Simulation summary

TaSi2 (I4/mmm) by PBE → C13 102.0 GPa, C33 408.8 GPa, C44 182.9 GPa, νH 0.190, speed of sound (longitudinal, polycrystalline) 6.446 km s⁻¹, transverse acoustic velocity vT in polycrystalline form 3.987 km s⁻¹ [experimental value: TaSi2 (P6222): Poisson's ratio 0.1892 (single crystal, resonant ultrasound spectroscopy)]
tetragonal TiInN₂ (P4/mmm) by RPBE → C13 128.9 GPa, C33 224.9 GPa, C44 88.10 GPa, νH 0.283, speed of sound (longitudinal, polycrystalline) 6.707 km s⁻¹, transverse acoustic velocity vT in polycrystalline form 3.689 km s⁻¹
trigonal LaLuAl₂O₆ (P-3m1) by PBEsol → C13 151.6 GPa, C33 272.1 GPa, C44 118.2 GPa, νH 0.328, speed of sound (longitudinal, polycrystalline) 6.457 km s⁻¹, transverse acoustic velocity vT in polycrystalline form 3.269 km s⁻¹
tetragonal InLiSe (P4/mmm) by AM05 → C13 -2.63 GPa, C33 117.7 GPa, C44 4.49 GPa